Formula, Space group, System, Method, Remark, Average volume per atom [A^3/atom], measured
Fe3LaB4O12, #5, -, PBE+U, -, 10.6, Fe3LaB4O12 (R32): volume 10.09 Å³/atom (diffraction)
hafnium niobium oxide (HfNbO4), #59, under biaxial strain of +1.5% in the (001) plane, r2SCAN+rVV10, -, 11.0, -
La2YAlO6, P4/mmm, -, r2SCAN, -, 13.4, -
rhodochrosite (MnCO3), R-3c, -1% uniaxial strain along [11-20], PET-OMat-S (machine-learned potential), -, 10.7, unstrained MnCO3 (R-3c): volume 10.32 Å³/atom (diffraction)
hafnium zirconium oxide (Hf3ZrO8), #121, -, MACE-MPA-0 (machine-learned potential), -, 11.4, -
akimotoite (MgSiO3), R-3, -, PET-OMAD-S (machine-learned potential), -, 8.8, volume 8.75 Å³/atom (diffraction)
TiMo3S4Se4, Pmm2, -, GFN1-xTB (tight binding), doubtful: the cell isn't fully relaxed, 18.1, -
Sb4SeTe5, #166, under biaxial strain of -0.75% in the (001) plane, PBE+D3(BJ), -, 30.3, -
Sn4GeS5Se5, #156, under biaxial strain of -3% in the (0001) plane, PET-OMat-S+D3(BJ) (machine-learned potential), -, 22.9, -
2H-NbLiS2, -, 4 GPa, PBE, -, 15.2, NbLiS2 (P63/mmc) at ambient pressure: volume 15.49 Å³/atom (diffraction)
HfNbN2, P4/mmm, -, PET-OMat-S (machine-learned potential), -, 11.4, -
GaIn2AlAs2P2, #25, -, LDA, -, 23.5, -
2H-copper aluminum oxide, #194, -, MACE-MPA-0 (machine-learned potential), -, 10.3, volume 9.99 Å³/atom (diffraction)
FeBiLaScO6, #146, uniaxial strain ε = +0.75% along [0001], SevenNet-l3i5 (machine-learned potential), not the ground state, 13.3, -
hafnium oxide (HfO2), #137, under biaxial strain of +2% in the (110) plane, WC, -, 11.3, unstrained HfO2 (P21/c): volume 11.53 Å³/atom (diffraction)
ZnPbSeTe, #69, 4 GPa, revPBE, -, 25.9, -
GeSb2Se2Te2, #166, under biaxial strain of -1.5% in the (0001) plane, r2SCAN, -, 26.9, -
iron cobalt oxide (FeCoO2), #164, -, PBEsol, -, 9.3, -
3R-niobium disulfide, #160, -, GFN1-xTB (tight binding), doubtful: it relaxed to a cell whose proportions differ from the given one's by over 8%, 16.0, -
strontium hafnium niobium oxide (Sr2HfNbO6), #123, -, PBEsol, -, 13.4, -
W7Mo, P-4m2, -1.5% uniaxial strain along [110], PBEsol, -, 15.8, -
yttrium platinum lead phosphide (YPt2PbP), #129, -, r2SCAN, -, 20.3, -
gallium scandium nitride (GaSc5N6), #164, -, LDA, -, 10.6, -
gray antimony (Sb), -, -, PET-MAD-S 1.6 (machine-learned potential), -, 31.7, volume 30.20 Å³/atom (diffraction)